Computed values

## Ba2Zn3Ga5 [#115]
r²SCAN results
Re(ε) at 633 nm: -5.2
absorptive part ε_2 of the complex permittivity for 633 nm light: 22

## CaInBi2 [#123]
r²SCAN+rVV10 results
C11: 47.9 GPa
C12: 29.9 GPa
C13: 21.7 GPa
C33: 97.5 GPa
C44: 8.8 GPa
C66: 22.7 GPa

## CaGd2Po4 [P2/m]
r²SCAN+rVV10 results
m_e*: 0.42 mₑ

## Y8BTe3Se3 [R-3m]
r²SCAN+rVV10 results
optical absorption per unit volume of a small spherical particle in water between 400 and 700 nm: 23 μm²/μm³
optical absorption per unit volume of a small spherical particle in water between 700 and 1350 nm: 11 μm²/μm³

## WMo2Fe [#65]
r²SCAN results
bare Drude plasma energy: 5.92 eV
smallest principal Drude plasma energy ħω_p: 3.13 eV
energy of the lowest plasmon mode: 16.01 eV
negative of the ratio of the real to the imaginary part of the permittivity at 633 nm: 0.07
solar absorptance at zero transmittance: 35 %
daylight transmission at 10 nm thickness: 16 %

## C14H9ClF2O2S [#2]
r²SCAN+rVV10 results
mean atomic volume: 11.0 Å³/atom

## ordered Zr0.5Ti0.5Co [#123]
r²SCAN results
Re(ε) at 633 nm: 9.8
absorptive part ε_2 of the complex permittivity for 633 nm light: 20

## AgAtCl5 [P-1]
r²SCAN+rVV10 results
V_zz at the At nucleus: -390 ×10²¹ V/m²
EFG asymmetry (At): 0.02

## Cu6ZnFe2Sn3S12 [I-4]
r²SCAN results
C11: 98.3 GPa
C12: 64.2 GPa
C13: 64.0 GPa
C33: 104 GPa
C44: 43.1 GPa
C66: 41.8 GPa

## Sc5HfP6 [C2/m]
r²SCAN results
optical absorption per unit volume of a small spherical particle in water between 400 and 700 nm: 12 μm²/μm³
optical absorption per unit volume of a small spherical particle in water between 700 and 1350 nm: 6.2 μm²/μm³

## K4CdAs2 [#166]
r²SCAN+rVV10 results
mean atomic volume: 37.6 Å³/atom
measured: volume 38.42 Å³/atom (diffraction)

## Sr3PtAu [P21/c]
r²SCAN results
mean atoms-in-molecules (AIM) basin volume for Sr: 24.7 Å^3
mean atoms-in-molecules (AIM) basin volume for Pt: 43.0 Å^3
mean atoms-in-molecules (AIM) basin volume for Au: 47.1 Å^3

## CrVMo2O6 [R3]
r²SCAN+U results
magnitude of the V quadrupole coupling constant: 9.26 MHz
highest zero-field quadrupole resonance frequency of the V nuclei: 1.98 MHz

## K2CdZr3S8 [R3m]
r²SCAN+SOC results
VB spin splitting: 0.00 meV
spin-orbit-induced spin splitting in the conduction band: 0.00 meV

## C7H5CaNO5 [P21/c]
r²SCAN+rVV10 shifted to the HSE06 gap results
refractive index n (λ → ∞): 1.68
clamped-ion dielectric permittivity ε(∞): 2.81
refractive index at 589 nm: 1.71
double refraction at long wavelengths: 0.147
birefringence Δn at 589 nm: 0.163
Abbe value: 30

## C14H13NOS [#4]
r²SCAN+SOC results
r²SCAN bandgap including SOC: 3.19 eV

## Ba3Bi2(PO4)4 [#15]
r²SCAN results
first-neighbor distance r(P–O): 1.50 Å
first-neighbor distance r(Bi–O): 2.20 Å
first-neighbor distance r(Ba–O): 2.70 Å

## ScCu5Al2 [#123]
r²SCAN results
hyperbolic window width: 0.00 eV
avg. Im ε_inter for λ from 800 to 2500 nm: 43

## TiNb2 [#139]
r²SCAN results
orbital-resolved DOS at E_F for Ti 3d (eV⁻¹ per Ti atom): 1.95
orbital-resolved DOS at E_F for Nb 4d (eV⁻¹ per Nb atom): 1.42

## Cs2NaSbBr6 [#225]
r²SCAN+rVV10 results
mean atoms-in-molecules (AIM) basin volume for Cs: 41.2 Å^3
mean atoms-in-molecules (AIM) basin volume for Na: 8.9 Å^3
mean atoms-in-molecules (AIM) basin volume for Sb: 19.5 Å^3
mean atoms-in-molecules (AIM) basin volume for Br: 40.7 Å^3

## ScHfGa2 [#38]
r²SCAN results
formation energy: -0.62 eV/atom

## Ba3Ga2SnGe [Imm2]
r²SCAN results
electron occupation of the 5s subshell per tin atom: 1.5
occupied Sn 5s band centre relative to E_F: -7.11 eV
electron occupation of the 5p subshell per tin atom: 3.6
occupied Sn 5p band centre relative to E_F: -1.76 eV
electron occupation of the 4s subshell per germanium atom: 1.5
occupied Ge 4s band centre relative to E_F: -7.98 eV

## MnZrTe3 [#11]
HSE results
calculated electronic band gap: 0.45 eV

## SrAgGa [#187]
r²SCAN results
intraband plasma frequency: 5.47 eV
RMS Fermi velocity: 7.26 ×10⁵ m/s
figure of merit ρ_0λ: 12.6 ×10⁻¹⁶ Ω m²
min. plasma freq.: 5.25 eV
largest intraband plasma frequency: 5.58 eV
ρ × λ (best axis): 12.6 ×10⁻¹⁶ Ω m²

## GdCoSi [P4/nmm]
r²SCAN results
formation energy: -0.67 eV/atom

## Sr3Cu2O6 [I4/mmm]
r²SCAN results
intraband plasma frequency: 1.45 eV
RMS Fermi velocity: 2.54 ×10⁵ m/s
figure of merit ρ_0λ: 61.3 ×10⁻¹⁶ Ω m²
min. plasma freq.: 0.75 eV
largest intraband plasma frequency: 1.70 eV
ρ × λ (best axis): 46.0 ×10⁻¹⁶ Ω m²

## Rb3HgCl5 [#140]
r²SCAN+rVV10 results
first-neighbor distance r(Hg–Cl): 2.49 Å
first-neighbor distance r(Rb–Cl): 3.16 Å

## Ni4AuGa3 [#123]
r²SCAN results
bulk modulus K: 178 GPa

## K4OsO4 [#87]
r²SCAN results
abs(m_spin) on Os (SOC): 0.78 μB

## NiMn5O12 [#12]
r²SCAN+U+rVV10 results
C11: 378 GPa
C12: 71.0 GPa
C13: 20.8 GPa
C22: 378 GPa
C23: 20.8 GPa
C33: 47.7 GPa

## RbYHgO3 [P21/m]
HSE results
calculated smallest valence-to-conduction band separation at the same k-point: 3.76 eV
calculated band gap including spin-orbit coupling: 3.67 eV
calculated lowest direct bandgap including spin-orbit interaction: 3.71 eV

## Zr5O2N5 [#12]
r²SCAN results
orbital-resolved DOS at E_F for Zr 4d (eV⁻¹ per Zr atom): 0.15
orbital-resolved DOS at E_F for O 2p (eV⁻¹ per O atom): 0.011
orbital-resolved DOS at E_F for N 2p (eV⁻¹ per N atom): 0.042